Calculated properties

BeAg2SnTe4(100) slab [I-42m], 12.1 Å thick film by PBEsol => calculated minimum direct band gap 0.589 eV
In2GaAlTe4(100) slab [I-42m], 4.1 Å thick film by r²SCAN => calculated minimum direct band gap 0.784 eV
ZrSSe [P2/m], free-standing 2D crystal, 3-layer stack by HSE06+D3 => calculated minimum direct band gap 1.379 eV
KTlSe3(110) slab [Cmc21], 6.0 Å thick film by HSE06 => calculated minimum direct band gap 2.490 eV
Ag2GeS2Se [Cmc21] by HSE12s => calculated minimum direct band gap 1.652 eV
Ba2BiSbO6(010) slab [C2/m], 6.0 Å thick film by HISS => calculated minimum direct band gap 4.381 eV
KNaCdSnS4(100) slab [I-4], 13.9 Å thick film by HSE06 => calculated minimum direct band gap 2.935 eV
Sr2Cu2ZnO2S2(100) slab [I4/mmm], 7.9 Å thick film by r2SCAN+D3(BJ)-ATM => calculated minimum direct band gap 1.167 eV
CsKZn2As2(11-20) slab [P-3m1], 10.5 Å thick film by PBEsol => calculated minimum direct band gap 0.925 eV
Sn4PtS3Se7 [Cm], free-standing 2D crystal, 2-layer stack by HISS => calculated minimum direct band gap 1.729 eV, reciprocal of the direction-averaged inverse hole effective mass 0.515 mₑ
Ca4PbTe5(110) slab [I4/mmm], 9.5 Å thick film by r²SCAN => calculated minimum direct band gap 1.500 eV
Cs2KInCl6(110) slab [Fm-3m], 7.7 Å thick film by HSE06 => calculated minimum direct band gap 4.966 eV
SnGe2 [Imma], (100) surface, 8.4 Å film, hydrogen-capped by HSEsol => calculated minimum direct band gap 1.481 eV
In2AlN3 [P-3m1] by HSE06 => calculated minimum direct band gap 2.321 eV
BaSrO2 [P-6m2], (11-20) surface, 3.6 Å film by PBEsol => calculated minimum direct band gap 1.248 eV
PdSeS [P3m1], sheet, 1 layer by HSE06+D3(BJ) => calculated minimum direct band gap 1.805 eV; vs measured: bulk PdSeS (alloy, Pbca): band gap = 0.65 eV
InAlSe3 [R3m], free-standing 2D crystal, 1 layer thick by HSE06+D3(BJ) => calculated minimum direct band gap 1.676 eV, reciprocal of the direction-averaged inverse hole effective mass 0.762 mₑ
HgZn2S2Se [P3m1] by HISS+SOC => calculated minimum direct band gap 1.945 eV, reciprocal of the direction-averaged inverse hole effective mass 0.346 mₑ
MgCN2(11-20) slab [P63/mmc], 4.9 Å thick film by HSE06 => calculated minimum direct band gap 3.993 eV
RbCaCl3 [P4/mbm] by HSE12 => calculated minimum direct band gap 7.069 eV
KAuCdS2(010) slab [P2/c], 10.7 Å thick film by HISS => calculated minimum direct band gap 3.668 eV
RbZnI3(001) slab [C2/m], 17.5 Å thick film by HSE06 => calculated minimum direct band gap 4.338 eV
NaAgC2 [P4/mmm], (110) surface, 15.8 Å film by TASK => calculated minimum direct band gap 2.956 eV
ScAsSe [Pnma] by HSE06 => calculated minimum direct band gap 1.071 eV